{"compound": "SnTiS4", "system": "two-dimensional crystal", "method": "GGA-PBE", "work function φ [eV]": 6.63}
{"compound": "rhombohedral B2NP (11-20)", "space_group": "R3m", "system": "7.2 Å thick", "method": "vdW-DF", "EA [eV]": 4.78}
{"compound": "tetragonal SnTaBa2O6", "space_group": "P4/mmm", "system": "Sb at the Sn position, on 1 of 4 sublattice sites", "method": "GGA-PBE", "mean density of states in a window of roughly ±0.4 eV centred on EF [states/eV per atom]": 0.086}
{"compound": "trigonal Ga2AlIn3N6", "space_group": "P31m", "method": "r²SCAN", "cell volume per atom [Å³/atom]": 13.3}
{"compound": "gamma-cesium lead iodide (010)", "space_group": "Pnma", "system": "7.3 Å thick", "method": "WC", "EA [eV]": 3.23}
{"compound": "ruthenium", "system": "film, in (111) orientation,, around 13 angstroms thick, outermost ruthenium swapped out for nickel", "method": "DFT-LDA", "mean density of states in a window of roughly ±0.2 eV centred on EF [states/eV per atom]": 1.471}
{"compound": "alpha-tin (110)", "system": "9.4 Å thick hydrogen-passivated film", "method": "PBEsol+D3(BJ)", "EA [eV]": 4.09}
{"compound": "4H-tin disulfide", "space_group": "P63mc", "system": "two-dimensional crystal, N = 3 layers", "method": "HSEsol", "calculated minimum direct band gap [eV]": 2.337, "experimental value": "bulk SnS2 (CdI2 type (C6), P-3m1): smallest direct gap 2.88 eV (direct transition, optical absorption)"}
{"compound": "tetragonal AlPt3", "space_group": "P4/mbm", "method": "r²SCAN", "a [Å]": 5.482, "lattice constant c [Å]": 7.861, "experimental value": "a = 5.465, c = 7.804 Å (GaPt3 type, powder XRD with LaB6 standard)"}
{"compound": "monoclinic Ni3Cl5Br", "space_group": "Cm", "method": "rev-vdW-DF2", "cell volume per atom [Å³/atom]": 20.1}
{"compound": "monoclinic ordered WGe0.5Si1.5", "space_group": "P2/m", "system": "neutral Si on the Ge site, supercell size: 24 atoms", "method": "r²SCAN", "average displacement of first-nearest-neighbor atoms away from the defect site [Å]": -0.023, "greatest distance moved by any host atom [Å]": 0.029}
{"compound": "Be3HgS2Se2", "space_group": "R3m", "method": "PET-OMAD-S (machine-learned potential)", "cell volume per atom [Å³/atom]": 17.8}
{"compound": "rhombohedral CoRh (10-11)", "space_group": "R-3m", "system": "4.5 Å thick", "method": "GGA-PBEsol", "magnetic moment per atom [μ_B/atom]": 1.15}
{"compound": "orthorhombic HInO2 (100)", "space_group": "Pmn21", "system": "6.5 Å thick", "method": "SevenNet-0+D3(BJ) (machine-learned potential)", "surface formation energy [J/m2]": 1.25}
{"compound": "Ti3V2Si3", "space_group": "P63/mcm", "method": "GGA-PBE", "formation energy from the elements [eV atom⁻¹]": -0.75}
{"compound": "monoclinic Zn2Sn3MgO6", "space_group": "Pm", "system": "neutral Sn vacancy (site 3 of 3), pure-element reservoirs, 24-atom supercell", "method": "PBE+D3(BJ)", "formation enthalpy [eV]": 1.94}
{"compound": "monoclinic ordered Hf0.5Ti0.5S2", "space_group": "C2/c", "system": "two-dimensional crystal, 1 ML", "method": "r2SCAN+D3(BJ)", "cleavage energy [J/m2]": 0.37}
{"compound": "Ga5AlN5P", "space_group": "P3m1", "method": "MACE-MPA-0 (machine-learned potential)", "arithmetic mean of the Voigt and Reuss shear moduli [GPa]": 75.18, "VRH Young's modulus [GPa]": 189.0, "C11 [GPa]": 233.3, "C12 [GPa]": 78.54, "C13 [GPa]": 68.04, "C33 [GPa]": 274.1}
{"compound": "rhombohedral TiNaNBr", "space_group": "R3m", "system": "S at the Br position, 25% S doping", "method": "LAK", "mean density of states in a window of roughly ±0.4 eV centred on EF [states/eV per atom]": 0.232, "spin polarization near the Fermi level [%]": 72.71, "net spin magnetic moment per cell [Bohr magnetons]": 3, "highest spin moment of any atom [Bohr magnetons]": 0.693}
{"compound": "half-Heusler SnPdZr", "method": "GGA-PBE", "calculated width of the largest electronic gap close to EF [eV]": 0.473, "calculated electronic gap between occupied and empty levels [eV]": 0.473}
{"compound": "cubic copper(II) selenide (110)", "space_group": "F-43m", "system": "3.8 Å thick", "method": "r²SCAN", "surface formation energy [J/m2]": 0.46}
{"compound": "rutile CrO2", "space_group": "P42/mnm", "system": "(001) surface, 7.2 Å film", "method": "r²SCAN", "remark": "doubtful: the gap is so narrow that the bands may be crossed or inverted", "calculated VBM–CBM gap [eV]": 0.11}
{"compound": "orthorhombic AlGa2NP2", "space_group": "Imm2", "method": "GGA-PBEsol", "formation energy from the elements [eV atom⁻¹]": -0.45}
{"compound": "CdCl2-type CoCl2", "space_group": "R-3m", "method": "rev-vdW-DF2", "cell volume per atom [Å³/atom]": 19.9, "experimental value": "volume 21.09 Å³/atom (diffraction)"}
{"compound": "IrSn4", "space_group": "Ccce", "system": "(110) surface, 5.6 Å film", "method": "r²SCAN", "remark": "doubtful: it includes the strain energy of another functional's geometry", "surface formation energy [J/m2]": 0.58}
{"compound": "trigonal WZrC", "space_group": "P3m1", "method": "revTPSS", "mean density of states in a window of roughly ±0.4 eV centred on EF [states/eV per atom]": 0.559}
{"compound": "tungsten disulfide", "system": "neutral W on the S site in a sheet, supercell size: 36 atoms", "method": "GGA-PBEsol", "remark": "doubtful", "EA [eV]": 4.71}
{"compound": "β-AlGaO3 (001)", "system": "22.2 Å thick", "method": "HSE06@PBE", "EA [eV]": 4.26}
{"compound": "trigonal TaHf4S6Te4", "space_group": "P-3m1", "system": "neutral Te self-interstitial, pure-element reservoirs, 45-atom supercell", "method": "vdW-DF-cx", "remark": "doubtful: it includes the strain energy of another functional's geometry", "formation enthalpy [eV]": 2.50}
{"compound": "rhombohedral GaScO3", "space_group": "R-3", "method": "MACE-MPA-0 (machine-learned potential)", "maximum zone-centre vibrational frequency of the computational cell [1/cm]": 630.2}
{"compound": "trigonal Ga2InAsSb2", "space_group": "P3m1", "system": "Se at the Sb position (next to 1 Ga and 3 In), on 1 of 8 sublattice sites", "method": "BLYP", "remark": "doubtful: it includes the strain energy of another functional's geometry", "substitution energy [eV]": -0.91}
{"compound": "chalcopyrite copper gallium diselenide", "method": "PET-OMAD-S+D3(BJ) (machine-learned potential)", "formation energy from the elements [eV atom⁻¹]": -0.39, "experimental value": "formation enthalpy -316.6 kJ/mol"}